Calculated properties

* monoclinic silicon(IV) sulfide (SiS2) (P2_1/c), I_{S} (site 2 of 2), 1 of 24 replaced: RS-DDH (remark: doubtful) calculated width of the largest electronic gap close to E_F 2.174 eV
* Zr4IrGa (I422): optB88-vdW (remark: doubtful: it includes the strain energy of another functional's geometry) ΔE_f -0.54 eV per atom
* tetragonal Ag2 Be1 S4 Sn1 (100) (I-42m), film 5.2 angstroms in thickness: r²SCAN E_vac − E_VBM 5.63 eV
* orthorhombic ordered W0.5Mo0.5 (Amm2): LDA (VWN) density of states within about 0.2 eV of the Fermi energy 0.560 states/eV per atom
* orthorhombic Fr2 Se3 (Cmc2_1): GGA-PBEsol calculated band gap E_g 0.68 eV
* cubic Cu7 In1 (Fm-3m), Mn_{Cu} (next to 10 Cu and 2 In), 1 of 28 replaced: SevenNet-0 (machine-learned potential) energy of substitution 0.42 eV
* PdNi3 (R-3m), (10-10) surface, 5.2 Å film: GGA-PBEsol surface energy γ 2.24 J m-2
* triclinic C3 Ge3 Si4 Sn2 (P1), neutral Si_{Sn} (next to 1 C), vs. pure elements, 24 atoms/cell: HSE06 (remark: doubtful: it includes the strain energy of another functional's geometry) formation enthalpy -0.95 eV
* orthorhombic ordered Sn0.25Ge0.75 (001) (Cmcm), H-terminated 6.3 Å slab: HSE06 calculated band gap E_g 1.70 eV
* Mn4CuAl5 (P4/mmm): GGA-PBEsol density of states within about 0.2 eV of the Fermi energy 0.497 states/eV per atom, spin polarization around the Fermi energy -31.87 %, Hill-averaged shear modulus G_H 82.88 GPa, Young's modulus E in the Hill approximation 208.4 GPa, second-order elastic constant C11 287.6 GPa, second-order elastic constant C12 62.15 GPa
* monoclinic Cd2 Se1 Te3 Zn2 (Pm), neutral Cd_{Zn} (next to 1 Se and 3 Te), vs. pure elements, 32 atoms/cell: GGA-PBEsol formation enthalpy 0.11 eV
* orthorhombic Ag1 Au2 Cu1 Sn2 (Immm): r²SCAN density of states within about 0.2 eV of the Fermi energy 0.315 states/eV per atom
* cubic Ir1 Rh1 Si1 Zn1 (F-43m): optB86b-vdW density of states within about 0.2 eV of the Fermi energy 0.479 states/eV per atom, avg. Fermi velocity v_F 3.916 10⁵ m/s
* Zn2PbSnTe4 (P2/m): GGA-PBEsol elastic-constant Debye temperature T_D 175.4 K
* Cs3AuGe4 (Pmmn): r2SCAN+D3(BJ)-ATM average volume per atom 36.0 Å^3/atom [experiment: volume = 35.69 Å³/atom (diffraction)]
* L12 Fe3Ga (Pm-3m): PBEsol+DMFT largest paramagnetic-state d-shell local moment at long times 1.648 Bohr magnetons, largest instantaneous d-shell magnetic moment 2.252 Bohr magnetons